Calculated properties

orthorhombic ZnPd3 (Cmmm, No. 65), at the lattice parameters of Pd3Au by TM => average DOS within approximately ±0.2 eV of the Fermi level 0.916 states/eV per atom, average band velocity magnitude at EF 3.657 10⁵ m/s
monoclinic Al7Co2Mn2 (C2/m, No. 12), under biaxial strain of -1% in the (001) plane by DFT-r2SCAN => average DOS within approximately ±0.4 eV of the Fermi level 0.375 states/eV per atom, spin polarisation in the vicinity of the Fermi level -19.25 %, maximum local spin moment 2.594 Bohr magnetons, strain energy per atom 2.473 meV atom⁻¹, mean in-plane stress σ∥ (positive = tensile) -2.866 GPa
orthorhombic Al2NaLiSe4 (Pmm2, No. 25) by LAK (remark: doubtful: it includes the strain energy of another functional's geometry) => energy relative to the ordered I-42m structure -1.493 meV atom⁻¹
orthorhombic Sc3SbIn2F14 (Imm2, No. 44) by DFT-r2SCAN => absorption edge at α = 10 μm⁻¹ 4.564 eV, R at 589 nm 8.168 %, index of refraction at 589 nm 1.800, absorption index k at 589 nm 0.000, index of refraction at 193 nm 1.567, absorption index k at 193 nm 0.726
tetragonal carbon bisulfide (P42/mnm, No. 136), under 2 GPa by r²SCAN+D3(BJ) (remark: without LO-TO splitting) => highest optical phonon frequency at Γ 1543 cm-1; vs measured: CS2 (Cmce) at ambient pressure: highest zone-centre phonon = 1530 cm⁻¹ (ATR infrared)
orthorhombic Ni3Co3PtMn (Amm2, No. 38) by PBEsol+DMFT => maximum PM-phase persistent d-shell moment 3.272 Bohr magnetons, largest unscreened (instantaneous) d-shell local moment 3.500 Bohr magnetons
orthorhombic Sc2Ba2O5 (Pbam, No. 55), under 2 GPa by DFT-PBEsol => absorption edge at α = 10 μm⁻¹ 4.409 eV, R at 589 nm 15.02 %, index of refraction at 589 nm 2.265, absorption index k at 589 nm 0.000, index of refraction at 193 nm 2.301, absorption index k at 193 nm 1.221
tetragonal Cd2ZnRh4Fe (P4/mmm, No. 123) by HSE12 (remark: not the ground state) => average DOS within approximately ±0.2 eV of the Fermi level 0.293 states/eV per atom, spin polarisation in the vicinity of the Fermi level -50.68 %, maximum local spin moment 3.823 Bohr magnetons
In2S2Se (I41md) by DFT-PBEsol => calculated minimum vertical band gap 1.664 eV
NiRhF6 (P-31c) by DFT-PBEsol => calculated band gap 0.00 eV
rhombohedral TlSiP (R3m, No. 160) by optB88-vdW => arithmetic mean of the Voigt and Reuss shear moduli 30.38 GPa, Hill-averaged Young's modulus 76.77 GPa, C11 92.98 GPa, C12 33.74 GPa, C13 27.90 GPa, C33 124.3 GPa
Ag3InP2O8 (C2/m) by mBJ (remark: doubtful) => harmonic average of the effective mass of holes over crystal directions 4.375 m_e